Calculated properties

| Crystal | Space group | Functional | Result | measured |
|---|---|---|---|---|
| AlB2-type LuB2 | P6/mmm | r2SCAN0 | formation energy -0.74 eV/atom | - |
| orthorhombic ZnSb | Pbca | DFT (PBEsol) | longitudinal speed of sound 3.89 km/s; transverse speed of sound 2.20 km/s; Debye temperature 253 K | longitudinal speed of sound 4.088 km/s (polycrystal, 295 K, ultrasonic pulse-echo), transverse speed of sound 2.206 km/s (polycrystal, 295 K, ultrasonic pulse-echo), Debye temperature 248 K (orthorhombic ZnSb, single crystal, calorimetric, heat capacity) |